Within hybrid DFT (HSE06), a substitutional F impurity at the O site (F_O) in Cs4RbCuO2Se (space group P4/mmm) (1 in every 8 substituted) is found to have a highest spin moment of any atom of 0.073 μ_B. A neutral H-site vacancy (V_H) (site 1 of 4) in KH8N3 (space group C222_1) (48-atom supercell) was studied in DFT (r2SCAN) (remark: doubtful), where its highest spin moment of any atom equals 0.299 μ_B. Within DFT (r2SCAN), a neutral Ta-on-Mn antisite (Ta_Mn) (site 3 of 5) in TaMn3 (space group P3m1) (36-atom supercell) (remark: not the ground state; doubtful) is found to have a highest spin moment of any atom of 3.543 μ_B. FeBiSbF8 (space group Cm) was studied in hybrid DFT (HSE06), where its highest spin moment of any atom equals 3.617 μ_B and its enthalpy of mixing ΔH_mix from the C2/m end members FeBi2F8 and FeSb2F8 equals 11.43 meV per atom. Within MGGAC, InCdTiCl6 (space group P312) is found to have a highest spin moment of any atom of 0.926 μ_B. ordered MnClBr0.5I0.5 (space group Cm) was studied in SOGGA, where its highest spin moment of any atom equals 4.415 μ_B. A substitutional Pd impurity at the Ni site (Pd_Ni) in spinel nickel germanate (1 in every 8 substituted) was studied in r2SCAN+rVV10, where its highest spin moment of any atom equals 1.681 μ_B. ordered La3MnIn0.5Ga0.5S7 (space group P3) was studied in DFT (LDA) (remark: not the ground state), where its highest spin moment of any atom equals 4.548 μ_B. InCrO3 (space group R-3) was studied in mBEEF, where its highest spin moment of any atom equals 2.931 μ_B. In the lab, InCrO3 (Pnma) shows an ordered moment of 2.5 μB (for Cr, at 1.5 K, by neutron diffraction, on a polycrystal). Rh5PtNi2 (space group I4/mmm) was studied in hybrid DFT (HSE06), where its highest spin moment of any atom equals 1.306 μ_B. Within OFR2, VRu3Si2 (space group P4/mmm) (remark: doubtful) is found to have a highest spin moment of any atom of 0.719 μ_B. Within DFT (r2SCAN), BaRuTeO6 (space group P312) is found to have a highest spin moment of any atom of 1.292 μ_B.